First-principles data

DFT-PBEsol run on CuPN2 (I-42d), As substituting for N, 1 in 20 (remark: doubtful: the cell isn't fully relaxed) finished: calculated width of the largest electronic gap close to EF = 1.180 eV, calculated ε(lowest unoccupied) − ε(highest occupied) = 1.180 eV
DFT-PBEsol run on monoclinic SnCoAc2O6 (C2/m), Al_Co, substitution level 1/4 (remark: not the ground state; doubtful) finished: calculated width of the largest electronic gap close to EF = 0.292 eV
hybrid DFT (HSE06) run on trigonal Al3GaIn2As6 (P3m1), V_Al^× (site 1 of 3), simulation box of 36 atoms finished: calculated width of the largest electronic gap close to EF = 0.345 eV, calculated ε(lowest unoccupied) − ε(highest occupied) = 0.000 eV, highest spin moment of any atom = 0.090 Bohr magnetons
optB88-vdW run on trigonal SnGe2Te3 (P3m1), V_Ge^× (site 1 of 2), simulation box of 24 atoms finished: calculated width of the largest electronic gap close to EF = 0.426 eV, calculated ε(lowest unoccupied) − ε(highest occupied) = 0.000 eV
PBEsol+U run on Li2Ti6O13 (C2/m), N substituting for O (site 2 of 7), 3.85% N finished: calculated width of the largest electronic gap close to EF = 2.508 eV, calculated ε(lowest unoccupied) − ε(highest occupied) = 0.397 eV; vs experimental value: undoped Li2Ti6O13 (C2/m): band gap = 3.52 eV (powder)
DFT-PBEsol run on Cs3PoSe (P-6), S substituting for Po (site 2 of 2), 1 in 6 finished: calculated width of the largest electronic gap close to EF = 0.882 eV, calculated ε(lowest unoccupied) − ε(highest occupied) = 0.882 eV
LC-ωPBE run on rhombohedral Bi2AgRuO6 (R3), H_i^×, simulation box of 30 atoms finished: calculated width of the largest electronic gap close to EF = 5.577 eV, calculated ε(lowest unoccupied) − ε(highest occupied) = 5.577 eV, total magnetic moment per cell = 8 Bohr magnetons, highest spin moment of any atom = 1.849 Bohr magnetons
BLYP run on cubic GaRh4LiO8 (F-43m) finished: calculated width of the largest electronic gap close to EF = 0.854 eV, calculated ε(lowest unoccupied) − ε(highest occupied) = 0.854 eV
r2SCAN+rVV10 run on rhombohedral IrBa4O6 (R-3c) finished: calculated width of the largest electronic gap close to EF = 1.599 eV, calculated ε(lowest unoccupied) − ε(highest occupied) = 0.000 eV
hybrid DFT (HSE06) run on tetragonal AgLa5S8 (I-4), V_S^× (site 1 of 2), simulation box of 28 atoms finished: calculated width of the largest electronic gap close to EF = 1.210 eV, calculated ε(lowest unoccupied) − ε(highest occupied) = 1.210 eV
DFT (LDA) run on cubic AlSb (F-43m) finished: calculated width of the largest electronic gap close to EF = 1.204 eV, calculated ε(lowest unoccupied) − ε(highest occupied) = 1.204 eV; vs experimental value: band gap = 1.62 eV (zincblende)
hybrid DFT (HSE06) run on monoclinic ordered Hf0.5Zr0.5SnS4 (C2/m), As_S (next to 1 Hf, 1 Sn and 1 Zr), substitution level 1/32 finished: calculated width of the largest electronic gap close to EF = 0.838 eV, calculated ε(lowest unoccupied) − ε(highest occupied) = 0.838 eV, total magnetic moment per cell = 1 Bohr magnetons, highest spin moment of any atom = 0.437 Bohr magnetons
hybrid DFT (HSE06) run on tetragonal ZnHg2Te3 (I-4m2), Bi_Te (next to 4 Hg), substitution level 1/15 finished: calculated width of the largest electronic gap close to EF = 0.281 eV, calculated ε(lowest unoccupied) − ε(highest occupied) = 0.000 eV
r2SCAN+D3(BJ) run on Mg3HgS4 (P-43m), Na substituting for Mg, 1 in 12 finished: calculated width of the largest electronic gap close to EF = 2.349 eV, calculated ε(lowest unoccupied) − ε(highest occupied) = 0.000 eV
DFT-PBEsol run on tetragonal Ga2Te5 (I4/m), W_Te (4-fold site), substitution level 1/20 finished: calculated width of the largest electronic gap close to EF = 0.292 eV, calculated ε(lowest unoccupied) − ε(highest occupied) = 0.292 eV; vs experimental value: Ga2Te5 (I4/m): smallest direct gap = 1.36 eV (film, optical absorption corrected for scattering)
hybrid DFT (HSE06) run on stannite CdCu2SiTe4 (I-42m), Fe_Cu, substitution level 1/8 finished: calculated width of the largest electronic gap close to EF = 1.073 eV, calculated ε(lowest unoccupied) − ε(highest occupied) = 1.073 eV, total magnetic moment per cell = 3 Bohr magnetons, highest spin moment of any atom = 2.863 Bohr magnetons
M08-HX run on wurtzite MgTe, As_Mg, substitution level 1/18 finished: calculated width of the largest electronic gap close to EF = 3.426 eV, calculated ε(lowest unoccupied) − ε(highest occupied) = 3.426 eV, total magnetic moment per cell = 1 Bohr magnetons, highest spin moment of any atom = 0.396 Bohr magnetons; vs experimental value: undoped MgTe (β, wurtzite, P63mc): band gap = 3.49 eV (direct)
HISS run on trigonal ZnHgMgS3 (P3m1) finished: calculated width of the largest electronic gap close to EF = 2.332 eV, calculated ε(lowest unoccupied) − ε(highest occupied) = 2.332 eV
HLE17 run on rhombohedral Te2Se (R3m), Bi_Se, substitution level 1/16 finished: calculated width of the largest electronic gap close to EF = 0.428 eV, calculated ε(lowest unoccupied) − ε(highest occupied) = 0.000 eV
RS-DDH run on Ca2LaAgF8 (I4/mmm) finished: calculated width of the largest electronic gap close to EF = 7.862 eV, calculated ε(lowest unoccupied) − ε(highest occupied) = 7.862 eV
DD-RSH-CAM run on trigonal TlCaSbCl6 (P312), Kr_i^×, simulation box of 27 atoms finished: calculated width of the largest electronic gap close to EF = 5.163 eV, calculated ε(lowest unoccupied) − ε(highest occupied) = 5.163 eV
DD-r2SCANH run on monoclinic Be2CsI5 (C2) finished: calculated width of the largest electronic gap close to EF = 5.997 eV, calculated ε(lowest unoccupied) − ε(highest occupied) = 5.997 eV
hybrid DFT (HSE06) run on epsilon-MoO3, Bi_Mo, substitution level 1/8 finished: calculated width of the largest electronic gap close to EF = 2.646 eV, calculated ε(lowest unoccupied) − ε(highest occupied) = 2.646 eV, total magnetic moment per cell = 1 Bohr magnetons, highest spin moment of any atom = 0.909 Bohr magnetons; vs experimental value: undoped MoO3 (Pnma): band gap = 2.9 eV (crystalline)
SCAN+rVV10 run on tetragonal ZrBaO3 (I4/mcm), Na_Ba, 12.5% Na-doped finished: calculated width of the largest electronic gap close to EF = 3.917 eV, calculated ε(lowest unoccupied) − ε(highest occupied) = 0.000 eV; vs experimental value: undoped ZrBaO3 (cubic perovskite, Pm-3m): band gap = 5.3 eV